DFT results

Cd2SnGeO6 (space group #146), -1% biaxial strain in the (0001) plane; DFT (PBE); volume 11.8 Å³/atom
Hf3TiW8 (space group R3m), +1.6% uniaxial strain along [0001], other dimensions held; DFT (PBE); density of states within about 0.4 eV of the Fermi level 0.482 states/eV per atom; energy relative to the unstrained cell 4.878 meV/atom; uniaxial stress, positive in tension 5.558 GPa
CsLaZr2O6 (space group #38), -3% uniaxial strain along [010]; SevenNet-l3i5 (machine-learned potential); volume 15.0 Å³/atom
Cd2AsCl (space group #160), +2.4% biaxial strain in the (0001) plane; TASK; calculated band gap 0.37 eV
Fe14CoNi (space group #65), -1% biaxial strain in the (001) plane; MACE-MPA-0 (machine-learned potential); volume 11.7 Å³/atom
GaSbSeTe2, sheet; HSE06@PBE; calculated band gap 0.46 eV
Ag2ClBr (space group R-3m), +1.5% biaxial strain in the (0001) plane; DFT (PBE) (remark: doubtful); mean electronic relative permittivity 5.432
cubic BaZrO3; DFT (r2SCAN); density 6.170 g/cm³; mean distance to the nearest neighbour 2.277 Å; lattice constant a 4.206 Å; mean distance from the Ba site to its 4 nearest neighbours 2.974 Å [experiment: density 6.232 g/cm³ (perovskite type, X-ray cell volume), a = 4.18 Å (perovskite)]
AgHgAsS3 (space group Cc), +0.8% biaxial strain in the (010) plane; SevenNet-0 (machine-learned potential); volume 24.2 Å³/atom [experiment: unstrained AgHgAsS3 (Cc): volume 21.86 Å³/atom (diffraction)]
ZnCNi3 (space group Pm-3m), on the lattice of MgCNi3; DFT (PBEsol); magnetic moment 0.00 μB/atom
KTiOSe (space group #25); DFT (PBEsol); volume 23.1 Å³/atom
MnPdPtNi (space group #47), at 8 GPa; DFT (PBE); volume 13.3 Å³/atom
Ge5Si7 (space group #156), -1.5% biaxial strain in the (10-10) plane, other dimensions held; PET-OMat-S (machine-learned potential); energy relative to the unstrained cell 5.844 meV/atom; mean in-plane stress, positive in tension -2.962 GPa
WO3 (space group Cmcm), -3% uniaxial strain along [100]; revPBE; electron effective mass 0.36 m_e [experiment: unstrained WO3 (P21/c): electron mass 0.9 m_e (298 K, approximate value)]
InGaN2 (space group #156), +1% biaxial strain in the (0001) plane; DFT (PBE); energy relative to the unstrained cell 2.254 meV/atom; mean in-plane stress, positive in tension 2.695 GPa
In3GaTe4 (space group P3m1); PBEsol+D3 (remark: doubtful: it includes the strain energy of another functional's geometry); formation energy -0.28 eV/atom